Computed values

KNa<sub>2</sub>PO<sub>3</sub>S [No. 8] was studied in MACE-MPA-0 (machine-learned potential), where its volume equals 17 Å³/atom.

Within DFT-HSE06, HgMg<sub>2</sub>S<sub>2</sub>Te [No. 156] is found to have a volume of 27 Å³/atom.

Within DFT-PBEsol, pyrite FeS2 [Pa-3] (at 15 GPa) is found to have a volume of 12 Å³/atom. In the lab, FeS2 (Pa-3) at ambient pressure shows a volume of 13.25 Å³/atom (295 K, diffraction).

YOs2P2 [I4/mmm] was studied in HSE12s, where its volume equals 15 Å³/atom.

Within r²SCAN+rVV10, intermetallic NiIn<sub>2</sub> [No. 123] is found to have a volume of 19 Å³/atom.

Within revTPSS, intermetallic NbRhAl<sub>2</sub> [No. 123] is found to have a volume of 15 Å³/atom.

intermetallic Zr<sub>2</sub>Co<sub>2</sub>Ag [No. 71] was studied in EAM (force field) (remark: doubtful: it relaxed to a cell whose proportions differ from the given one's by over 8%), where its volume equals 17 Å³/atom.

NbMo [Imma] was studied in r²SCAN+SOC, where its volume equals 17 Å³/atom.

Within PET-OMat-S (machine-learned potential), RbNaLiAs [R3m] is found to have a volume of 31 Å³/atom.

Within DFT-PBEsol, Li2Ga2Se3Te [C2] (+2% biaxial strain in the (010) plane) is found to have a volume of 25 Å³/atom.

Within PET-OMAD-S (machine-learned potential), MgO [Fm-3m] is found to have a volume of 9 Å³/atom. Experiment gives it a volume of 9.44 Å³/atom (diffraction).

barium platinum zinc antimonide (Ba<sub>2</sub>PtZnSb<sub>2</sub>) [No. 38] was studied in DFT-PBEsol, where its volume equals 29 Å³/atom.

Ga<sub>2</sub>AlBP<sub>4</sub> [No. 156] (+3% biaxial strain in the (10-10) plane) was studied in DFT-PBEsol, where its volume equals 19 Å³/atom.

Within DFT-PBEsol, manganese(II) orthovanadate [No. 2] is found to have a volume of 13 Å³/atom. In experiments on Mn3V2O8 (Cmce), the volume is 11.99 Å³/atom (diffraction).

Within rev-vdW-DF2, Pb<sub>4</sub>SnS<sub>4</sub>Se [No. 166] is found to have a volume of 28 Å³/atom.

BaGeF<sub>4</sub> [No. 38] was studied in PET-MAD-S 1.6 (machine-learned potential), where its volume equals 18 Å³/atom.

Within DFT-r2SCAN, 2-MnP4 [P-1] is found to have a volume of 14 Å³/atom. When it is measured, the volume is 14.61 Å³/atom (diffraction).

Within DFT-r2SCAN, ZrVB4 [P6/mmm] (2 + 2 superlattice) is found to have a volume of 9 Å³/atom.

Within MACE-MPA-0 (machine-learned potential), Cu3S2 [R32] is found to have a volume of 16 Å³/atom.

Within HSE06+D3, lithium yttrium chloride (LiYCl<sub>4</sub>) [No. 12] (-1% uniaxial strain along [010]) is found to have a volume of 26 Å³/atom.

Ge<sub>5</sub>S<sub>2</sub>Se<sub>2</sub>Te [No. 160] was studied in DFT-PBEsol (remark: doubtful: it relaxed to a cell whose proportions differ from the given one's by over 8%), where its volume equals 22 Å³/atom.

intermetallic YPdZn [No. 63] was studied in PET-OMAD-S (machine-learned potential), where its volume equals 19 Å³/atom.

Within DFT-r2SCAN, PbZn<sub>3</sub>SSe<sub>3</sub> [No. 8] is found to have a volume of 25 Å³/atom.

Within DFT-r2SCAN, discandium carbide [No. 164] (-1% biaxial strain in the (0001) plane) is found to have a volume of 18 Å³/atom.